CdInAlTe4 [I-4], on the lattice of ZnInAlTe4 / HSE06 / theoretical E_g^dir: 2.068 eV
Au2BrI [P42cm] / LDA / theoretical E_g^dir: 1.140 eV
BiCd2GaO6 [R3, #146], on the lattice of Cd2AlBiO6 / PBE0+SOC / theoretical E_g^dir: 2.580 eV
tin disulfide [R-3m, #166] / rev-vdW-DF2 / theoretical E_g^dir: 1.091 eV [observed: SnS2 (P-3m1): smallest direct gap = 2.88 eV (optical measurement)]
Ba2H4Pt [I4/mmm, #139] / B3PW91 / theoretical E_g^dir: 2.981 eV
Sr4OSe3 [R-3m] / MN15 / theoretical E_g^dir: 4.568 eV
BeCdO2 [I-42d, #122], at 6 GPa / HSE06 / theoretical E_g^dir: 3.119 eV
NaLaTi2O6 [R3] / HSE06 / theoretical E_g^dir: 3.947 eV / hole effective mass m_h* harmonically averaged over directions: 2.214 m_e / VRH shear modulus G: 59.94 GPa / polycrystalline Young's modulus (Hill): 158.1 GPa / c11: 302.6 GPa / c12: 121.3 GPa
ordered Ge0.25Si0.75 [R-3m, #166] / rev-vdW-DF2 / theoretical E_g^dir: 1.107 eV
CdSc2SiN4 [I-42m], at 10 GPa / HSE06 / theoretical E_g^dir: 4.202 eV
lead telluride [P63/mmc, #194] / GAM / theoretical E_g^dir: 0.400 eV [observed: PbTe (rocksalt, Fm-3m): smallest direct gap = 0.32 eV (300 K)]
CuS2Sc [I-42d, #122] / HSE06 / theoretical E_g^dir: 2.453 eV [observed: CuS2Sc (P3m1): smallest direct gap = 2.3 eV (optical absorption)]
LiNbOsPb [F-43m, #216] / HSE06 / theoretical E_g^dir: 1.818 eV
SrSb2SnO6 [R3], +4.5% uniaxial strain along [0001], other dimensions held / evGW@r²SCAN / theoretical E_g^dir: 5.521 eV
ordered Hg0.6Zn0.4S [Imm2, #44] / HSE06 / theoretical E_g^dir: 1.256 eV
beta-InSe [P63/mmc], +2% uniaxial strain along [1-100], other dimensions held / HSE06+D3 / theoretical E_g^dir: 1.100 eV / strain-induced change in total energy: 2.362 meV atom⁻¹ / stress along the uniaxial loading direction (positive for tension): 1.290 GPa [observed: InSe (P63/mmc): band gap = 1.34 eV (as the energy of the lowest free exciton, at 17 K, by optical absorption, on a single crystal)]
Be7CdS5Se3 [P3m1, #156], +1% biaxial strain in the (0001) plane / r²SCAN / theoretical E_g^dir: 2.544 eV
ClCsO6Ti [P312, #149], -2.4% biaxial strain in the (0001) plane / LDA / theoretical E_g^dir: 1.506 eV
Al2InN3 [Imm2, #44], +3.6% biaxial strain in the (001) plane / SCAN+rVV10 / theoretical E_g^dir: 2.189 eV
wurtzite gallium phosphide, -1.5% biaxial strain in the (10-10) plane / M06-SX / theoretical E_g^dir: 2.173 eV [observed: GaP (P63mc): band gap = 2.19 eV (nanostructure, film, 10 K, photoluminescence excitation)]
zinc silicate-III, +3% shear strain between [001] and [010] / HSE06 / theoretical E_g^dir: 4.653 eV / strain-induced change in total energy: 1.583 meV atom⁻¹ / shear stress component: 1.347 GPa [observed: unstrained Zn2SiO4 (willemite, R-3): band gap = 5.4 eV]
Ga6P2As3Sb [P-4m2], +3% biaxial strain in the (001) plane / B3PW91 / theoretical E_g^dir: 1.290 eV
CuMgRbSe2 [Cmme, #67] / DD-r²SCANH / theoretical E_g^dir: 4.123 eV
AlAs2B [P-4m2, #115], +0.75% biaxial strain in the (001) plane / RS-DDH / theoretical E_g^dir: 1.163 eV
ClCsF6 [R-3m, #166], -2% uniaxial strain along [11-20] / HSE06 / theoretical E_g^dir: 4.709 eV
27R-SiC [R3m], +1.6% biaxial strain in the (0001) plane, other dimensions held / HSEsol / theoretical E_g^dir: 4.112 eV [observed: unstrained SiC (3C, F-43m): smallest direct gap = 6.0 eV (298 K)]
At2Cd [R-3m, #166], at 2 GPa / LDA / theoretical E_g^dir: 1.241 eV
ordered Ca2NCl0.5I0.5 [R-3m, #166], -1.2% biaxial strain in the (11-20) plane / DD-RSH-CAM+SOC / theoretical E_g^dir: 3.920 eV
ordered Mg0.5Zn0.5SiSb1.5P0.5 [P1, #1], +1.6% uniaxial strain along [001] / HSE06 / theoretical E_g^dir: 1.378 eV / strain-induced change in total energy: 1.789 meV atom⁻¹ / stress along the uniaxial loading direction (positive for tension): 1.370 GPa
K2BaSrI6 [R3] / HSE06 / theoretical E_g^dir: 5.087 eV
barium zinc oxysulfide [P3m1, #156] / HSE06 / theoretical E_g^dir: 3.563 eV
TlPO4 [Cmcm] / GLLB-SC / theoretical E_g^dir: 2.880 eV